We ran WC on Sc₂S (P4/nmm) (+1.5% isotropic strain within the (100) plane) and found that its calculated energy gap is 0.00 eV.
We ran r²SCAN+D4 on RbLi₂BiBr₆ (R3̄) and found that its mean electronic dielectric constant ε∞ is 3.079, its orientationally averaged refractive index in the long-wavelength limit is 1.755 and its signed birefringence (nε − nω) is -0.212.
We ran PET-OMat-S (machine-learned potential) on GeSi₃C₄ (P4̄m2) (uniaxial strain ε = +3% along [001]) and found that its mean atomic volume is 11.1 Å³ per atom.
Measurements on C (P63/mmc) find a volume of 5.66 Å³/atom (diffraction). We ran PBEsol on hexagonal diamond (C) and found that its mean atomic volume is 5.6 Å³ per atom.
When Al₃B₂As₅ (I4̄m2) is calculated with r2SCAN (remark: without LO-TO splitting), the maximum zone-center phonon frequency (no LO-TO splitting) is 614 cm⁻¹.
We ran r2SCAN on Cd₅Se₄Te (R3m) and found that its conduction-band effective mass is 0.09 m0.
When AgMgInSe₃ (Cm) is calculated with PET-OMat-S (machine-learned potential), the lowest zone-centre optic mode frequency (negative when imaginary) is 31.71 cm⁻¹, the lattice thermal conductivity (κxx + κyy + κzz)/3 at 300 K is 1.447 W/mK and the direction-averaged lattice contribution to the thermal conductivity at 300 K with every element isotopically pure is 1.457 W/mK.
We ran r2SCAN on CsCuC₂ (P4/mmm) (fixed RbCuC₂ cell) and found that its mean electronic dielectric constant ε∞ is 3.911 and its orientationally averaged refractive index in the long-wavelength limit is 1.978.
We ran LDA on NiIn4 (Pm-3m) and found that its density of electronic states g(E) within roughly 0.2 eV on either side of the Fermi level is 0.574 states/eV per atom.
We ran SevenNet-l3i5 (machine-learned potential) on Re₃SnGe₂ (P6/mmm) (fixed Mn₃SnGe₂ cell) and found that its lowest zone-centre optic mode frequency (negative when imaginary) is -30.32 cm⁻¹.
When InGa₃Sb₃As (Pmm2) (uniaxial strain ε = +0.75% along [100]) is calculated with MACE-MPA-0 (machine-learned potential), the mean atomic volume is 29.8 Å³ per atom.
When Ga5PAs3Sb (Imm2) is calculated with PBEsol (remark: doubtful: the gap is so narrow that the bands may be inverted), the hole conductivity effective mass (directional harmonic mean) is 0.063 m0.
When La₂Mn₂O₃Te₂ (I4/mmm) (-2.4% isotropic strain within the (100) plane) is calculated with HSE06, the total magnetic moment per atom is 0.00 μB/atom.
We ran r2SCAN on Cu₂SnSiO₆ (Pmm2) ([100]–[010] shear strain: +0.75%) (remark: not the ground state; doubtful: it relaxed to a cell whose proportions differ from the given one's by over 8%; without LO-TO splitting) and found that its maximum zone-center phonon frequency (no LO-TO splitting) is 960 cm⁻¹.
We ran AM05 on Ti3Nb3Al2C4 (P3m1) (remark: doubtful: it includes the strain energy of another functional's geometry) and found that its ΔEf is -0.75 eV atom⁻¹.
When Sr₂H₂BrI (P4mm) is calculated with PET-MAD-S 1.6+D3(BJ) (machine-learned potential), the ΔEf is -1.63 eV atom⁻¹.
When Sr₂LaYAg₂Se₆ (Cm) is calculated with AM05, the calculated energy gap is 0.78 eV.
When Sn₂SiS₂Se₄ (P3m1) is calculated with vdW-DF3-opt2, the ΔEf is -0.35 eV atom⁻¹.
When Sc₃Pd₂Ni (P4/mmm) (uniaxial strain ε = -3% along [110]) is calculated with r2SCAN, the lattice parameter along the a axis is 3.189 Å, the c-axis lattice parameter is 10.00 Å, the density is 6.640 g/cc, the average nearest-neighbor distance is 2.744 Å, the minimum first-shell coordination distance d_min of Sc is 2.697 Å and the longest center-to-vertex distance in the Sc coordination polyhedron is 3.455 Å.
When Cs₃Li₃P₂ (R3̄m) is calculated with LDA, the mean atomic volume is 29.1 Å³ per atom.
We ran optB88-vdW on Rb₂BrI (R3̄m) and found that its calculated min. direct gap is 3.790 eV.
We ran r2SCAN on CaPb₄Se₂S₃ (C2/m) (remark: doubtful: two programs disagree under PBEsol) and found that its hole conductivity effective mass (directional harmonic mean) is 0.346 m0.
We ran HSE06 on BeZn₄Se₂Te₃ (Cm) (3 GPa) and found that its calculated min. direct gap is 2.292 eV.
We ran PBEsol on NaSbO₂ (C2/c) (remark: doubtful: it relaxed to a cell whose proportions differ from the given one's by over 8%) and found that its hole conductivity effective mass (directional harmonic mean) is 0.876 m0, its Hill shear modulus is 23.55 GPa, its E_VRH is 59.33 GPa, its isotropic Poisson ratio (VRH) is 0.260 and its longitudinal acoustic velocity (polycrystalline average) is 3.869 km/s.